Computed values

In experiments on BP (cubic zinc-blende, F-43m), the bulk modulus is 179 GPa (single crystal, 300 K, single-crystal synchrotron XRD in diamond anvil cell).
Q: What does DFT-PBEsol give for wurtzite BP?
A: The bulk modulus is 170 GPa.

Q: What does PW91 give for ordered CdS0.5Te0.5 (P-4m2)?
A: The calculated smallest direct gap is 0.501 eV.